## cubic Hf₃Re₃N(110) surface in Fd3̄m
PBEsol results
surface energy γ: 2.89 J/m^2

## InHf9TaO21 in P-1
r2SCAN results
V/N: 11.9 A^3/atom

## tetragonal IrSi₂ in P4/mbm
r2SCAN results
elastic shear modulus: 47 GPa
modulus of elasticity in tension: 130 GPa

## triclinic Lu₄Zr₃O₁₂ in P1̄
the study of doping limits (r²SCAN, against HSE06's band edges) results
n-type Fermi-level pinning position below the conduction band edge: 0.96 eV
p-type doping limit above the VBM: 2.09 eV

## rhombohedral SrO in R3̄m
r2SCAN results
elastic shear modulus: 50 GPa
modulus of elasticity in tension: 127 GPa
measured: SrO (Fm-3m): shear modulus = 58.7 GPa, Young's modulus = 146.9 GPa (240 K, Hill average of single-crystal elastic constants)

## trigonal Ag₂MnTeO₆ in P3̄1c
HSE06+D3 results
formation energy: -0.94 eV/atom

## trigonal CaBe₂As₂ in P3̄m1
HSE06 results
computed band-gap energy: 1.25 eV

## orthorhombic La₂CuPd₅S₈ in Pmmm
PBEsol results
elastic shear modulus: 37 GPa
modulus of elasticity in tension: 100 GPa

## Ti2RuPd2 in I4/mmm, (105) surface
r2SCAN results
vacuum work function: 4.42 eV

## KGaO2 in Pbca
HSE06 results
magnetization M: 0.00 μB per atom

## Lu3TaO7 in C2221
r2SCAN results
magnetization M: 0.00 μB per atom

## orthorhombic Gd₂FeN₃ in Immm
r2SCAN results
max. atomic moment: 6.86 μB
magnetization: 0.00 T
energy gain of the FM state over the most stable alternative spin configuration: -88 meV per magnetic atom

## Ta5Ni13Pd2 in Pmmn
r2SCAN results
ρ_calc: 12.53 g cm⁻³
energy relative to competing phases: 29 meV per atom
cohesion energy: 5.75 eV/atom
Fermi-level density of states: 0.56 per eV per atom

## Li2Ti4O9 in P-3c1, face: (0 0 1)
r2SCAN results
Wulff-averaged surface energy: 0.62 J/m^2
percentage of total facet area from the dominant form in the equilibrium morphology: 60 %
flatness of the Wulff construction: 3.42
equilibrium crystal shape (ECS) elongation: 1
sphericity of the Wulff shape: 0.73
formation energy ΔE_f for a 5 nm crystallite: -3.048 eV/atom

## Sr8NiFe6RhO24 in P4/mmm, neutral O vacancy
r2SCAN results
total magnetic moment change ΔM upon vacancy formation: 0.94 μB

## 4H-SnS₂ in P6₃mc
r²SCAN+rVV10 results
ρ_calc: 4.38 g cm⁻³
energy relative to competing phases: -86 meV per atom
cohesion energy: 3.73 eV/atom
measured: SnS2 (P-3m1): cohesive energy = 3.49 eV per atom (heats of formation); SnS2 (berndtite (beta), P-3m1): density = 4.46 g/cm³

## monoclinic Nb₂SiTe₄ in P2₁/c
HSE06 results
computed minimum direct energy gap: 0.67 eV
computed electronic band gap E_g with SOC included: 0.32 eV
measured: band gap = 0.39 eV (monoclinic layered, 77 K, scanning tunnelling spectroscopy)

## rhombohedral GaAlO₃ in R3c
r2SCAN results
ρ_calc: 5.32 g cm⁻³
energy relative to competing phases: 15 meV per atom
cohesion energy: 5.67 eV/atom

## monoclinic Ta₄BeSi₃As₄ in Pm
r2SCAN results
ρ_calc: 9.83 g cm⁻³
energy relative to competing phases: 107 meV per atom
cohesion energy: 5.49 eV/atom
Fermi-level density of states: 0.23 per eV per atom

## Ba4O3(O2) in R-3m
HSE06 results
computed minimum direct energy gap: 3.71 eV

## trigonal IrPt₃Sb₄ in P3̄m1
r2SCAN results
remark: with spin-orbit coupling
energy relative to competing phases: 49 meV per atom

## orthorhombic Mo₃CoPt₂ in Pmma
PBEsol results
computed band-gap energy: 0.00 eV

## Bi2Mo3O12 in Pbcn, no spin
r2SCAN results
formation energy: -1.89 eV/atom

## tetragonal KScOF₂ in P4/mmm
r2SCAN results
formation energy: -3.55 eV/atom